First-principles data

r²SCAN predicts that Li2PtO2 [#71] has an a-axis lattice thermal conductivity at 300 K (r2SCAN, phonon BTE) of 26.59 W m-1 K-1, a lattice thermal conductivity along the b axis at 300 K (BTE, r2SCAN) of 7.31 W m-1 K-1, a r2SCAN BTE lattice thermal conductivity along c at 300 K of 9.18 W m-1 K-1, a mean free path above which phonons carry half of the heat at 300 K (Boltzmann transport, r²SCAN) of 28.4 nm, a mean κ_lat at 300 K with no phonon–isotope scattering (r2SCAN phonon BTE) of 14.48 W m-1 K-1 and a τ_4ph⁻¹/τ_tot⁻¹ for heat-carrying modes (r2SCAN-BTE, T = 300 K) of 12.8 %.
Measurements on BaSnO3 (Pm-3m) find a thermal conductivity of 9.7 W/(m K) (cubic, ceramic, 298 K, about 95% dense, laser flash). r²SCAN gives perovskite BaSnO3 an a-axis lattice thermal conductivity at 300 K (r2SCAN, phonon BTE) of 8.47 W m-1 K-1, a lattice thermal conductivity along the b axis at 300 K (BTE, r2SCAN) of 8.47 W m-1 K-1, a r2SCAN BTE lattice thermal conductivity along c at 300 K of 8.47 W m-1 K-1, a mean free path above which phonons carry half of the heat at 300 K (Boltzmann transport, r²SCAN) of 15.4 nm, a mean κ_lat at 300 K with no phonon–isotope scattering (r2SCAN phonon BTE) of 8.56 W m-1 K-1 and a τ_4ph⁻¹/τ_tot⁻¹ for heat-carrying modes (r2SCAN-BTE, T = 300 K) of 11.7 %.
r²SCAN predicts that Zr2N2Se [#194] has an a-axis lattice thermal conductivity at 300 K (r2SCAN, phonon BTE) of 21.30 W m-1 K-1, a lattice thermal conductivity along the b axis at 300 K (BTE, r2SCAN) of 21.30 W m-1 K-1, a r2SCAN BTE lattice thermal conductivity along c at 300 K of 12.20 W m-1 K-1, a mean free path above which phonons carry half of the heat at 300 K (Boltzmann transport, r²SCAN) of 44.0 nm, a mean κ_lat at 300 K with no phonon–isotope scattering (r2SCAN phonon BTE) of 20.23 W m-1 K-1 and a τ_4ph⁻¹/τ_tot⁻¹ for heat-carrying modes (r2SCAN-BTE, T = 300 K) of 4.9 %.
r2SCAN+rVV10 predicts that inverse spinel Zn2SnO4 [#74] has an a-axis lattice thermal conductivity at 300 K (r2SCAN, phonon BTE) of 13.38 W m-1 K-1, a lattice thermal conductivity along the b axis at 300 K (BTE, r2SCAN) of 16.35 W m-1 K-1, a r2SCAN BTE lattice thermal conductivity along c at 300 K of 12.54 W m-1 K-1, a mean free path above which phonons carry half of the heat at 300 K (Boltzmann transport, r²SCAN) of 155.7 nm, a mean κ_lat at 300 K with no phonon–isotope scattering (r2SCAN phonon BTE) of 14.38 W m-1 K-1 and a τ_4ph⁻¹/τ_tot⁻¹ for heat-carrying modes (r2SCAN-BTE, T = 300 K) of 6.0 %.
r2SCAN+rVV10 predicts that defect chalcopyrite HgIn2Te4 [I-4] has an a-axis lattice thermal conductivity at 300 K (r2SCAN, phonon BTE) of 1.53 W m-1 K-1, a lattice thermal conductivity along the b axis at 300 K (BTE, r2SCAN) of 1.53 W m-1 K-1, a r2SCAN BTE lattice thermal conductivity along c at 300 K of 1.45 W m-1 K-1, a mean free path above which phonons carry half of the heat at 300 K (Boltzmann transport, r²SCAN) of 54.5 nm, a mean κ_lat at 300 K with no phonon–isotope scattering (r2SCAN phonon BTE) of 1.51 W m-1 K-1 and a τ_4ph⁻¹/τ_tot⁻¹ for heat-carrying modes (r2SCAN-BTE, T = 300 K) of 17.0 %.
r2SCAN+rVV10 gives Mg2ZnTe3 [Cc] an a-axis lattice thermal conductivity at 300 K (r2SCAN, phonon BTE) of 10.41 W m-1 K-1, a lattice thermal conductivity along the b axis at 300 K (BTE, r2SCAN) of 9.45 W m-1 K-1, a r2SCAN BTE lattice thermal conductivity along c at 300 K of 10.37 W m-1 K-1, a mean free path above which phonons carry half of the heat at 300 K (Boltzmann transport, r²SCAN) of 249.1 nm, a mean κ_lat at 300 K with no phonon–isotope scattering (r2SCAN phonon BTE) of 10.27 W m-1 K-1 and a τ_4ph⁻¹/τ_tot⁻¹ for heat-carrying modes (r2SCAN-BTE, T = 300 K) of 18.0 %.
r²SCAN predicts that MnCr2S4 [#12] (remark: without scattering by spins) has an a-axis lattice thermal conductivity at 300 K (r2SCAN, phonon BTE) of 4.08 W m-1 K-1, a lattice thermal conductivity along the b axis at 300 K (BTE, r2SCAN) of 8.65 W m-1 K-1, a r2SCAN BTE lattice thermal conductivity along c at 300 K of 5.37 W m-1 K-1, a mean κ_lat at 300 K with no phonon–isotope scattering (r2SCAN phonon BTE) of 5.88 W m-1 K-1 and a r2SCAN-BTE phonon thermal conductivity at 300 K, maximised over all directions of 8.65 W m-1 K-1.
Measurements on SrZrO3 (Pnma) find a thermal conductivity of 0.0226 W/(cm K) (ceramic, 298.2 K, 88% dense). r²SCAN gives orthorhombic perovskite SrZrO3 [#62] an a-axis lattice thermal conductivity at 300 K (r2SCAN, phonon BTE) of 3.72 W m-1 K-1, a lattice thermal conductivity along the b axis at 300 K (BTE, r2SCAN) of 3.90 W m-1 K-1, a r2SCAN BTE lattice thermal conductivity along c at 300 K of 3.67 W m-1 K-1, a mean free path above which phonons carry half of the heat at 300 K (Boltzmann transport, r²SCAN) of 18.4 nm, a mean κ_lat at 300 K with no phonon–isotope scattering (r2SCAN phonon BTE) of 3.79 W m-1 K-1 and a τ_4ph⁻¹/τ_tot⁻¹ for heat-carrying modes (r2SCAN-BTE, T = 300 K) of 11.5 %.
r²SCAN gives CuZn3GaS5 [P1] an a-axis lattice thermal conductivity at 300 K (r2SCAN, phonon BTE) of 16.74 W m-1 K-1, a lattice thermal conductivity along the b axis at 300 K (BTE, r2SCAN) of 14.90 W m-1 K-1, a r2SCAN BTE lattice thermal conductivity along c at 300 K of 14.90 W m-1 K-1, a mean free path above which phonons carry half of the heat at 300 K (Boltzmann transport, r²SCAN) of 316.4 nm, a mean κ_lat at 300 K with no phonon–isotope scattering (r2SCAN phonon BTE) of 15.82 W m-1 K-1 and a τ_4ph⁻¹/τ_tot⁻¹ for heat-carrying modes (r2SCAN-BTE, T = 300 K) of 13.7 %.
r2SCAN+rVV10 gives PbGeSe2 [Pm] an a-axis lattice thermal conductivity at 300 K (r2SCAN, phonon BTE) of 1.49 W m-1 K-1, a lattice thermal conductivity along the b axis at 300 K (BTE, r2SCAN) of 2.17 W m-1 K-1, a r2SCAN BTE lattice thermal conductivity along c at 300 K of 1.15 W m-1 K-1, a mean free path above which phonons carry half of the heat at 300 K (Boltzmann transport, r²SCAN) of 9.8 nm, a mean κ_lat at 300 K with no phonon–isotope scattering (r2SCAN phonon BTE) of 1.61 W m-1 K-1 and a τ_4ph⁻¹/τ_tot⁻¹ for heat-carrying modes (r2SCAN-BTE, T = 300 K) of 7.6 %.
r²SCAN predicts that Zn2SiO4-III has an a-axis lattice thermal conductivity at 300 K (r2SCAN, phonon BTE) of 8.97 W m-1 K-1, a lattice thermal conductivity along the b axis at 300 K (BTE, r2SCAN) of 12.72 W m-1 K-1, a r2SCAN BTE lattice thermal conductivity along c at 300 K of 12.72 W m-1 K-1, a mean free path above which phonons carry half of the heat at 300 K (Boltzmann transport, r²SCAN) of 119.8 nm, a mean κ_lat at 300 K with no phonon–isotope scattering (r2SCAN phonon BTE) of 11.79 W m-1 K-1 and a τ_4ph⁻¹/τ_tot⁻¹ for heat-carrying modes (r2SCAN-BTE, T = 300 K) of 8.4 %.
r²SCAN predicts that K3SbTe3 [#198] has an a-axis lattice thermal conductivity at 300 K (r2SCAN, phonon BTE) of 0.24 W m-1 K-1, a lattice thermal conductivity along the b axis at 300 K (BTE, r2SCAN) of 0.24 W m-1 K-1, a r2SCAN BTE lattice thermal conductivity along c at 300 K of 0.24 W m-1 K-1, a mean free path above which phonons carry half of the heat at 300 K (Boltzmann transport, r²SCAN) of 12.8 nm, a mean κ_lat at 300 K with no phonon–isotope scattering (r2SCAN phonon BTE) of 0.24 W m-1 K-1 and a τ_4ph⁻¹/τ_tot⁻¹ for heat-carrying modes (r2SCAN-BTE, T = 300 K) of 14.1 %.
r²SCAN gives NaY(SeO3)2 [Pna21] an a-axis lattice thermal conductivity at 300 K (r2SCAN, phonon BTE) of 1.01 W m-1 K-1, a lattice thermal conductivity along the b axis at 300 K (BTE, r2SCAN) of 1.00 W m-1 K-1, a r2SCAN BTE lattice thermal conductivity along c at 300 K of 1.70 W m-1 K-1, a mean free path above which phonons carry half of the heat at 300 K (Boltzmann transport, r²SCAN) of 12.4 nm, a mean κ_lat at 300 K with no phonon–isotope scattering (r2SCAN phonon BTE) of 1.25 W m-1 K-1 and a τ_4ph⁻¹/τ_tot⁻¹ for heat-carrying modes (r2SCAN-BTE, T = 300 K) of 21.2 %.
r²SCAN gives AgCuCdGeSe4 [#82] an a-axis lattice thermal conductivity at 300 K (r2SCAN, phonon BTE) of 1.31 W m-1 K-1, a lattice thermal conductivity along the b axis at 300 K (BTE, r2SCAN) of 1.31 W m-1 K-1, a r2SCAN BTE lattice thermal conductivity along c at 300 K of 1.14 W m-1 K-1, a mean free path above which phonons carry half of the heat at 300 K (Boltzmann transport, r²SCAN) of 40.2 nm, a mean κ_lat at 300 K with no phonon–isotope scattering (r2SCAN phonon BTE) of 1.26 W m-1 K-1 and a τ_4ph⁻¹/τ_tot⁻¹ for heat-carrying modes (r2SCAN-BTE, T = 300 K) of 26.0 %.
r²SCAN predicts that CaPo [#225] has an a-axis lattice thermal conductivity at 300 K (r2SCAN, phonon BTE) of 8.05 W m-1 K-1, a lattice thermal conductivity along the b axis at 300 K (BTE, r2SCAN) of 8.05 W m-1 K-1, a r2SCAN BTE lattice thermal conductivity along c at 300 K of 8.05 W m-1 K-1, a mean free path above which phonons carry half of the heat at 300 K (Boltzmann transport, r²SCAN) of 72.0 nm, a mean κ_lat at 300 K with no phonon–isotope scattering (r2SCAN phonon BTE) of 8.06 W m-1 K-1 and a τ_4ph⁻¹/τ_tot⁻¹ for heat-carrying modes (r2SCAN-BTE, T = 300 K) of 19.8 %.
Experiment gives ZrSiO4 (I41/amd) a thermal conductivity of 0.0401 W/(cm K) (zircon, single crystal, in the basal plane, 318.7 K, natural crystal with some impurity) and a thermal conductivity of 4.05 W/(m K) (zircon, single crystal, along c, 311 K, natural mineral, high vacuum apparatus). r²SCAN gives ZrSiO4 [#141] an a-axis lattice thermal conductivity at 300 K (r2SCAN, phonon BTE) of 20.20 W m-1 K-1, a lattice thermal conductivity along the b axis at 300 K (BTE, r2SCAN) of 20.20 W m-1 K-1, a r2SCAN BTE lattice thermal conductivity along c at 300 K of 24.16 W m-1 K-1, a mean free path above which phonons carry half of the heat at 300 K (Boltzmann transport, r²SCAN) of 54.7 nm, a mean κ_lat at 300 K with no phonon–isotope scattering (r2SCAN phonon BTE) of 21.94 W m-1 K-1 and a τ_4ph⁻¹/τ_tot⁻¹ for heat-carrying modes (r2SCAN-BTE, T = 300 K) of 3.7 %.
r2SCAN+rVV10 gives MgCdZn2Te4 [#121] an a-axis lattice thermal conductivity at 300 K (r2SCAN, phonon BTE) of 6.53 W m-1 K-1, a lattice thermal conductivity along the b axis at 300 K (BTE, r2SCAN) of 6.53 W m-1 K-1, a r2SCAN BTE lattice thermal conductivity along c at 300 K of 5.77 W m-1 K-1, a mean free path above which phonons carry half of the heat at 300 K (Boltzmann transport, r²SCAN) of 166.1 nm, a mean κ_lat at 300 K with no phonon–isotope scattering (r2SCAN phonon BTE) of 6.42 W m-1 K-1 and a τ_4ph⁻¹/τ_tot⁻¹ for heat-carrying modes (r2SCAN-BTE, T = 300 K) of 19.7 %.
r²SCAN gives CaSnTeO6 [#149] an a-axis lattice thermal conductivity at 300 K (r2SCAN, phonon BTE) of 12.55 W m-1 K-1, a lattice thermal conductivity along the b axis at 300 K (BTE, r2SCAN) of 12.55 W m-1 K-1, a r2SCAN BTE lattice thermal conductivity along c at 300 K of 5.20 W m-1 K-1, a mean free path above which phonons carry half of the heat at 300 K (Boltzmann transport, r²SCAN) of 41.3 nm, a mean κ_lat at 300 K with no phonon–isotope scattering (r2SCAN phonon BTE) of 10.35 W m-1 K-1 and a τ_4ph⁻¹/τ_tot⁻¹ for heat-carrying modes (r2SCAN-BTE, T = 300 K) of 3.7 %.
r2SCAN+rVV10 predicts that ZrSe5 [#63] (remark: without scattering by electrons) has an a-axis lattice thermal conductivity at 300 K (r2SCAN, phonon BTE) of 4.31 W m-1 K-1, a lattice thermal conductivity along the b axis at 300 K (BTE, r2SCAN) of 0.56 W m-1 K-1, a r2SCAN BTE lattice thermal conductivity along c at 300 K of 1.76 W m-1 K-1, a mean κ_lat at 300 K with no phonon–isotope scattering (r2SCAN phonon BTE) of 2.24 W m-1 K-1 and a r2SCAN-BTE phonon thermal conductivity at 300 K, maximised over all directions of 4.31 W m-1 K-1.
r2SCAN+rVV10 predicts that CdGa2SnAs4 [I-42m] has an a-axis lattice thermal conductivity at 300 K (r2SCAN, phonon BTE) of 12.26 W m-1 K-1, a lattice thermal conductivity along the b axis at 300 K (BTE, r2SCAN) of 12.26 W m-1 K-1, a r2SCAN BTE lattice thermal conductivity along c at 300 K of 10.79 W m-1 K-1, a mean free path above which phonons carry half of the heat at 300 K (Boltzmann transport, r²SCAN) of 201.0 nm, a mean κ_lat at 300 K with no phonon–isotope scattering (r2SCAN phonon BTE) of 11.99 W m-1 K-1 and a τ_4ph⁻¹/τ_tot⁻¹ for heat-carrying modes (r2SCAN-BTE, T = 300 K) of 11.9 %.
r2SCAN+rVV10 gives HfTeSe4 [#10] an a-axis lattice thermal conductivity at 300 K (r2SCAN, phonon BTE) of 1.36 W m-1 K-1, a lattice thermal conductivity along the b axis at 300 K (BTE, r2SCAN) of 5.97 W m-1 K-1, a r2SCAN BTE lattice thermal conductivity along c at 300 K of 5.83 W m-1 K-1, a mean free path above which phonons carry half of the heat at 300 K (Boltzmann transport, r²SCAN) of 69.0 nm, a mean κ_lat at 300 K with no phonon–isotope scattering (r2SCAN phonon BTE) of 4.41 W m-1 K-1 and a τ_4ph⁻¹/τ_tot⁻¹ for heat-carrying modes (r2SCAN-BTE, T = 300 K) of 9.4 %.
r²SCAN gives Mg2ZnN2 [#139] an a-axis lattice thermal conductivity at 300 K (r2SCAN, phonon BTE) of 16.31 W m-1 K-1, a lattice thermal conductivity along the b axis at 300 K (BTE, r2SCAN) of 16.31 W m-1 K-1, a r2SCAN BTE lattice thermal conductivity along c at 300 K of 21.00 W m-1 K-1, a mean free path above which phonons carry half of the heat at 300 K (Boltzmann transport, r²SCAN) of 38.6 nm, a mean κ_lat at 300 K with no phonon–isotope scattering (r2SCAN phonon BTE) of 19.03 W m-1 K-1 and a τ_4ph⁻¹/τ_tot⁻¹ for heat-carrying modes (r2SCAN-BTE, T = 300 K) of 6.6 %.
As measured, AlAs (F-43m) has a thermal conductivity of 91 W/(m K) (300 K, handbook value) and a thermal conductivity of 91 W/(m K) (zincblende, 298 K). r²SCAN predicts that zinc-blende AlAs [F-43m] has an a-axis lattice thermal conductivity at 300 K (r2SCAN, phonon BTE) of 101.82 W m-1 K-1, a lattice thermal conductivity along the b axis at 300 K (BTE, r2SCAN) of 101.82 W m-1 K-1, a r2SCAN BTE lattice thermal conductivity along c at 300 K of 101.82 W m-1 K-1, a mean free path above which phonons carry half of the heat at 300 K (Boltzmann transport, r²SCAN) of 414.3 nm, a mean κ_lat at 300 K with no phonon–isotope scattering (r2SCAN phonon BTE) of 101.82 W m-1 K-1 and a τ_4ph⁻¹/τ_tot⁻¹ for heat-carrying modes (r2SCAN-BTE, T = 300 K) of 18.0 %.
r²SCAN gives CsSbTeO6 [#74] an a-axis lattice thermal conductivity at 300 K (r2SCAN, phonon BTE) of 5.58 W m-1 K-1, a lattice thermal conductivity along the b axis at 300 K (BTE, r2SCAN) of 6.56 W m-1 K-1, a r2SCAN BTE lattice thermal conductivity along c at 300 K of 5.91 W m-1 K-1, a mean free path above which phonons carry half of the heat at 300 K (Boltzmann transport, r²SCAN) of 34.6 nm, a mean κ_lat at 300 K with no phonon–isotope scattering (r2SCAN phonon BTE) of 6.04 W m-1 K-1 and a τ_4ph⁻¹/τ_tot⁻¹ for heat-carrying modes (r2SCAN-BTE, T = 300 K) of 15.2 %.